According to r2SCAN meta-GGA, a Ba1 Hg1 K1 Sb1(110) slab (F-43m) (8.7 Å thick layer) has an ionization potential of 3.12 eV.

At the DFT (PBEsol) level, an I-on-Se substitution (site 1 of 5) in Hf3 S3 Se5 Zr1 (P1) (1 out of 10) (remark: doubtful) shows a net spin moment of the cell of 0.000 μB and a largest spin moment on one atom of 0.000 μB.

According to HSE06 hybrid DFT, pseudolyonsite (copper(II) orthovanadate) (remark: not the ground state; doubtful) has a calculated widest gap near the Fermi level of 2.585 eV. In experiments on Cu3V2O8 (phase not stated), the band gap is 2.28 eV (hydrothermal synthesis with PVP).

According to HSE06 hybrid DFT, a P-on-S substitution (next to 6 Sr) in Ca1 S4 Sr3 (P4/mmm) (1 out of 16) has a net spin moment of the cell of 1 μB and a largest spin moment on one atom of 0.665 μB.

At the DFT-LDA level, a Rh3 Sn1(10-10) slab (P63/mmc) (14.5 Å thick layer) shows a work function of 4.93 eV.

According to r2SCAN meta-GGA, a (100) film of LaCoNiAs2 (about 8 Å thick) has a net moment of 0.24 μB per atom.

According to HSE06 hybrid DFT, a neutral P vacancy (3-fold site) in Sc2Ni12P7 (P-6) (42-atom cell) has a density of states within about 0.4 eV of the Fermi level of 0.389 states/eV per atom.

According to HSE06 hybrid DFT, the (10-10) surface of Ti3Cu4Ge2 (P-62m) (10.6 Å film) has a work function of 3.62 eV.

According to r2SCAN meta-GGA, a Nb1 Si6 Ta1 W1(100) slab (Fmm2) (4.6 Å thick layer) has a density of states within about 0.2 eV of the Fermi level of 0.631 states/eV per atom.

According to DFT-LDA, HfZrTi2Sn2S12 (P1) has a hole mass (harmonic mean over directions) of 0.835 m_e.

According to HSE06 hybrid DFT, a neutral Br vacancy in Li2ClBr (P-4m2) (32-atom cell) has a calculated widest gap near the Fermi level of 3.963 eV, a calculated gap between filled and empty levels of 1.355 eV, a net spin moment of the cell of 1 μB and a largest spin moment on one atom of 0.013 μB.

At the DFT (PBEsol) level, a Ba1 C2 Ca1 O6(010) slab (P21/m) (5.2 Å thick layer) shows an ionization potential of 6.24 eV.

According to HSE06 hybrid DFT, a neutral Sc vacancy (next to 4 Sc and 8 Y) in Y5Sc3 (P4mm) (32-atom cell, Y-rich) (remark: doubtful: it includes the strain energy of another functional's geometry) has a defect formation energy of 1.95 eV.

At the PBE0@PBE level, BiSb3Te6 (Pm) (remark: doubtful: the k-mesh, or the interpolation on it, may be too coarse) shows a calculated band gap of 1.23 eV. Measurements on BiSb3Te6 (alloy, R-3m) find a band gap of 0.17 eV (FTIR absorption edge).

According to optB88-vdW, Ba2 Ga4 Pd1 Zn3 (P-4m2) has a density of states within about 0.4 eV of the Fermi level of 0.503 states/eV per atom.

According to PET-OMat-S (machine-learned potential), Co4 Cr3 Fe1 (Fmm2) has a volume of 10.6 Å³ per atom.

At the r2SCAN meta-GGA level, chalcopyrite-type zinc germanium phosphide shows an elastic constant C44 of 71.17 GPa, a Poisson's ratio (Hill average) of 0.231, a longitudinal speed of sound in a polycrystal of 6.158 km/s, a transverse speed of sound in a polycrystal of 3.643 km/s and an elastic Debye temperature of 443.4 K. When it is measured, the Debye temperature is 420 K (chalcopyrite).

At the PBEsol+DMFT level, Ir substituting for Co in hexagonal MnCoGe (P63/mmc) (1 in 12) shows a largest lasting moment of a d shell in the paramagnet of 3.184 μB and a largest instantaneous moment of a d shell of 3.413 μB.

According to vdW-DF2, Pb2SeTe (Pmmn) has a calculated gap between filled and empty levels of 0.179 eV.

At the DFT-LDA level, tungsten diphosphide (Cmc21) shows a density of states within about 0.4 eV of the Fermi level of 0.191 states/eV per atom.

According to HISS, the (11-20) surface of CdGeTeO6 (P312) (10.1 Å film) has an ionization potential of 9.10 eV.

At the DFT (PBEsol) level, a neutral Pd vacancy (next to 2 As and 2 Ge) in La2Pd4Ge3As (P4mm) (30-atom cell, from the pure elements) shows a defect formation energy of 1.21 eV.

At the HSE06 hybrid DFT level, the (110) surface of GaTaO4 (Pnc2) (8.5 Å film) shows an ionization potential of 9.46 eV.

At the HSE06 hybrid DFT level, Bi substituting for Hf in CsRbAg2HfSe4 (P2) (1 in 4) shows a calculated widest gap near the Fermi level of 1.719 eV, a calculated gap between filled and empty levels of 0.780 eV, a net spin moment of the cell of 1 μB and a largest spin moment on one atom of 0.178 μB.

At the HSEsol level, a Ga-on-Zn substitution in Cu3 Ni4 Zn1 (I4/mmm) (1 out of 4) shows a density of states within about 0.4 eV of the Fermi level of 0.323 states/eV per atom.

At the HSE06 hybrid DFT level, wurtz-kesterite Ag2FeSiS4 shows a calculated widest gap near the Fermi level of 2.604 eV, a calculated gap between filled and empty levels of 2.604 eV and a largest spin moment on one atom of 3.542 μB.

At the HSE12 level, a neutral W vacancy defect (site 3 of 3) in C8 Si5 W3 (Cm) (supercell of 32 atoms) shows a density of states within about 0.4 eV of the Fermi level of 0.106 states/eV per atom.

At the HISS level, the (110) surface of Y2ScZn (P4mm) (4.8 Å film) (remark: doubtful: it includes the strain energy of another functional's geometry) shows a surface energy of 1.00 J/m².

At the PBEsol+SOC level, the (001) surface of VNbO4 (C2/m) (6.2 Å film) shows a net moment of 0.33 μB per atom.

At the HSE06 hybrid DFT level, the (100) surface of In6PSb5 (C2) (6.8 Å film) shows a calculated band gap of 0.82 eV.

According to vdW-DF-C09, an Ag5 Au6 Sn1(010) slab (C2/m) (13.1 Å thick layer) (remark: doubtful: it includes the strain energy of another functional's geometry) has a surface energy of 1.56 J/m².

According to DFT (PBEsol), Bi substituting for Ag in RhAgF6 (R-3) (1 in 4) has a density of states within about 0.4 eV of the Fermi level of 0.628 states/eV per atom, a spin polarisation near the Fermi level of -44.78 %, a net spin moment of the cell of 5.993 μB and a largest spin moment on one atom of 0.794 μB.